Simulation summary

DFT-r2SCAN run on In3SbSe2 [I4/mmm], +1.6% uniaxial strain along [110] (remark: without LO-TO splitting) finished: top zone-centre optical mode = 156 cm^-1
MACE-MPA-0 (machine-learned potential) run on tetragonal LaHgSbO [P4/nmm], in the LaHgAsO lattice (remark: without LO-TO splitting) finished: top zone-centre optical mode = 374 cm^-1
DFT-HSE06 run on tetragonal RePt8 [I4/mmm] (remark: without LO-TO splitting) finished: top zone-centre optical mode = 182 cm^-1
DFT-PBEsol run on tetragonal BeScAlSe4 [I-4] (remark: without LO-TO splitting) finished: top zone-centre optical mode = 473 cm^-1
DFT-PBEsol run on tetragonal HfV2Al4 [I4/mmm], in the HfV2Ga4 lattice (remark: without LO-TO splitting) finished: top zone-centre optical mode = 454 cm^-1
DFT (LDA) run on IrGe2 [Fm-3m] (remark: without LO-TO splitting) finished: top zone-centre optical mode = 190 cm^-1
PET-OMat-S (machine-learned potential) run on ScRuCoIn [F-43m] (remark: without LO-TO splitting) finished: top zone-centre optical mode = 220 cm^-1
MACE-MPA-0+D3(BJ) (machine-learned potential) run on monoclinic In2GaAlAs3P [Cm], biaxially strained by +1% in the (001) plane (remark: without LO-TO splitting) finished: top zone-centre optical mode = 342 cm^-1
DFT-HSE06 run on hexagonal Ta2GeB [P63/mmc] (remark: without LO-TO splitting) finished: top zone-centre optical mode = 674 cm^-1
DFT-PBEsol run on cubic TaW [Fd-3m] (remark: without LO-TO splitting) finished: top zone-centre optical mode = 199 cm^-1
MACE-MPA-0 (machine-learned potential) run on tetragonal TiAu2 [I4/mmm], +0.8% strain applied along the [100] axis (remark: without LO-TO splitting) finished: top zone-centre optical mode = 201 cm^-1
DFT-HSE06 run on rhombohedral BaCa2SeO6 [R-3], biaxially strained by +1% in the (0001) plane (remark: without LO-TO splitting) finished: top zone-centre optical mode = 702 cm^-1
DFT-PBEsol run on trigonal LaAl2C2 [P-3m1] (remark: without LO-TO splitting) finished: top zone-centre optical mode = 581 cm^-1
PET-OMat-S (machine-learned potential) run on hexagonal Ba2Mg2P2O [P63/mmc] (remark: without LO-TO splitting) finished: top zone-centre optical mode = 512 cm^-1
r2SCAN+rVV10 run on monoclinic CoSn2I6 [C2/m] (remark: without LO-TO splitting) finished: top zone-centre optical mode = 157 cm^-1
DFT-PBEsol run on hexagonal NbRuAl [P-6m2] (remark: without LO-TO splitting) finished: top zone-centre optical mode = 367 cm^-1
DFT-HSE06 run on SrAg2SiS4 [I222] (remark: without LO-TO splitting) finished: top zone-centre optical mode = 522 cm^-1
DFT-r2SCAN run on tetragonal LaSc2Ga3 [P4/mmm] (remark: without LO-TO splitting) finished: top zone-centre optical mode = 230 cm^-1
DFT (LDA) run on Be2SeTe [I-42d] (remark: without LO-TO splitting) finished: top zone-centre optical mode = 585 cm^-1
HSE03+SOC run on NaBiHf2O6 [R3] (remark: without LO-TO splitting) finished: top zone-centre optical mode = 806 cm^-1
SevenNet-l3i5 (machine-learned potential) run on cubic MgSc3O [Pm-3m], sheared by +1.5% between the [110] and [001] axes (remark: without LO-TO splitting) finished: top zone-centre optical mode = 304 cm^-1
DFT-r2SCAN run on inverse Heusler Mn2FeGa [F-43m], biaxially strained by -3% in the (001) plane (remark: doubtful; without LO-TO splitting) finished: top zone-centre optical mode = 288 cm^-1
DFT-r2SCAN run on orthorhombic FeGa [Cmcm] (remark: not the ground state; without LO-TO splitting) finished: top zone-centre optical mode = 280 cm^-1
rVV10 run on monoclinic InAlSe2Te [Cm], biaxially strained by -0.8% in the (001) plane (remark: without LO-TO splitting) finished: top zone-centre optical mode = 300 cm^-1
SevenNet-0 (machine-learned potential) run on hexagonal Hf4ZnGaO2 [P-6m2] (remark: without LO-TO splitting) finished: top zone-centre optical mode = 606 cm^-1
DFT-PBEsol run on orthorhombic HfNbRuCu [Pmmm] (remark: without LO-TO splitting) finished: top zone-centre optical mode = 214 cm^-1
DFT-r2SCAN run on CaYIr4 [F-43m], +3% biaxial strain in the (001) plane, other dimensions held (remark: without LO-TO splitting) finished: top zone-centre optical mode = 213 cm^-1
r2SCAN+rVV10 run on trigonal ZrPt2S2Te4 [P3m1], biaxially strained by +2.25% in the (0001) plane (remark: without LO-TO splitting) finished: top zone-centre optical mode = 285 cm^-1
PET-OMat-S (machine-learned potential) run on trigonal ZrTiRuN3 [P312] (remark: without LO-TO splitting) finished: top zone-centre optical mode = 597 cm^-1
DFT-PBEsol run on ferroelectric orthorhombic hafnium oxide, -1.5% strain applied along the [001] axis (remark: without LO-TO splitting) finished: top zone-centre optical mode = 738 cm^-1 [measured: unstrained HfO2 (P21/c): highest zone-centre phonon 773 cm⁻¹ (Raman scattering)]
DFT-r2SCAN run on cubic WMnNiAl [F-43m], sheared by +4.5% between the [001] and [110] axes (remark: without LO-TO splitting) finished: top zone-centre optical mode = 361 cm^-1
DFT-PBEsol run on Zr2TaRu6Sn3 [Cmmm] (remark: without LO-TO splitting) finished: top zone-centre optical mode = 241 cm^-1